First-principles data

1. Ca2OsH6 (Fm-3m), +2% biaxial strain in the (110) plane: DFT-PBEsol average volume per atom 10.4 Å^3/atom
2. Ru11Rh (Amm2, No. 38), +2.4% biaxial strain in (010), no Poisson relaxation: DFT-PBEsol density of states within about 0.4 eV of the Fermi energy 0.891 states/eV per atom, strain energy 37.70 meV per atom, ⟨σ_∥⟩ (tension positive) 17.62 GPa
3. Sn3Ge3Si6N16 (P1, No. 1), ε_biax = -2.25% in the (010) plane: PET-OMat-S+D3(BJ) (machine-learned potential) average volume per atom 12.0 Å^3/atom
4. HfZrS4, atomically thin sheet, biaxial strain ε_∥ = +3%: PW91 EA 5.17 eV
5. Zr2Se3S, atomically thin sheet: PW91 ionization potential 5.80 eV
6. SnGeTe2 (Pmc21, No. 26): DFT (r2SCAN) (remark: doubtful: it includes the strain energy of another functional's geometry) enthalpy of formation -0.11 eV per atom
7. K3NiSi2O7 (P63/mmc): PBE+U largest local spin magnetic moment μ_spin 1.840 μ_B
8. L12 TaIr3 (Pm-3m): revPBE average volume per atom 15.2 Å^3/atom; vs measured: volume 14.70 Å³/atom (diffraction)
9. TiSnS4, atomically thin sheet, biaxial strain ε_∥ = +1%: DFT-PBE calculated lowest direct band-gap energy E_dir 0.708 eV
10. Mo (Im-3m): DFT-PBEsol incompressibility 279 GPa; vs measured: bulk modulus 272.5 GPa (bcc)
11. Pb2ZrTiO6 (P4/mmm, No. 123): DFT-PBE (remark: doubtful) conduction-band effective mass 0.78 m0
12. SnPt2Sb2Te6 (R3m, No. 160): PW91 density of states within about 0.4 eV of the Fermi energy 0.473 states/eV per atom
13. YGaAl4N6 (Cm, No. 8), ε_biax = -0.5% in the (001) plane: DFT-PBE (remark: doubtful) directionally averaged hole effective mass (harmonic mean) 3.140 m0
14. Heusler MnCo2Si: DFT-PBEsol length of lattice vector a 5.560 Å, volumetric mass density 7.764 g/cm3, average distance from each atom to its closest neighbor 2.407 Å; vs measured: a = 5.656 Å (L21 full Heusler)
15. B1 ZrN, ε_biax = +2% in the (001) plane: DFT (LDA) average volume per atom 12.0 Å^3/atom; vs measured: unstrained ZrN (Fm-3m): volume 11.99 Å³/atom (diffraction)
16. Sr2ZrSnO6 (P4/m): PW91 calculated VBM–CBM gap 2.86 eV
17. ZnSnO2 (P4mm, No. 99): AM05 calculated VBM–CBM gap 1.50 eV
18. P2O3 (Fd-3m, No. 227): r²SCAN+D3(BJ) conduction-band effective mass 2.72 m0
19. Pb2Ti2N3F3 (Pmmm, No. 47), constrained to the Pb2Zr2N3F3 lattice: DFT-PBE calculated VBM–CBM gap 0.00 eV
20. Hf3Zr2S10 (C2/m, No. 12): PBE+D3(BJ) average volume per atom 21.6 Å^3/atom
21. HfWO4 (Pmn21, No. 31), ε_biax = -1.2% in the (001) plane: DFT (r2SCAN) calculated VBM–CBM gap 0.00 eV
22. AlTaO4 (Cmc21, No. 36), ε_biax = +2.25% in the (001) plane: DFT-PBEsol strain energy 11.31 meV per atom, ⟨σ_∥⟩ (tension positive) 6.942 GPa
23. Li8SnO6 (P63cm, No. 185): DFT (LDA) volumetric mass density 3.201 g/cm3, average distance from each atom to its closest neighbor 1.909 Å, length of lattice vector a 5.535 Å, c lattice constant 10.57 Å, ⟨d⟩ from the Sn site to its 4 NNs 1.947 Å
24. wurtzite GaAs (P63mc, No. 186), P = 1 GPa: GW (G0W0 from PBE) calculated VBM–CBM gap 0.95 eV; vs measured: GaAs (F-43m) at ambient pressure: band gap 1.42 eV (300 K)
25. Ni4NbGe3 (Pm, No. 6): DFT-PBE density of states within about 0.2 eV of the Fermi energy 0.601 states/eV per atom
26. hexagonal ZnSe, ε_biax = +3% in the (0001) plane: Stillinger-Weber (force field) strain energy 14.99 meV per atom, ⟨σ_∥⟩ (tension positive) 3.644 GPa
27. BiSbO4 (Cmmm, No. 65): r²SCAN+SOC (remark: doubtful) conduction-band effective mass 0.37 m0
28. HfMoSi4 (Cmme), on the lattice of WMoSi4: DFT (r2SCAN) average distance from each atom to its closest neighbor 2.524 Å, ⟨d⟩ from the Hf site to its 10 NNs 2.654 Å
29. Ba2SnPbO6 (P4/mmm, No. 123), ordering with P4/mmm symmetry, 67% of pairs unlike: TPSS (remark: doubtful: it includes the strain energy of another functional's geometry) energy relative to the ordered Fm-3m structure 3.791 meV per atom
30. AuFeO2 (C2/m, No. 12): DFT-PBEsol density of states within about 0.4 eV of the Fermi energy 0.736 states/eV per atom, largest local spin magnetic moment μ_spin 3.334 μ_B
31. Hg2AuBi (F-43m): DFT-PBE enthalpy of formation 0.16 eV per atom
32. Ga5AlP4As2 (P3m1): PET-OMat-S (machine-learned potential) C44 34.72 GPa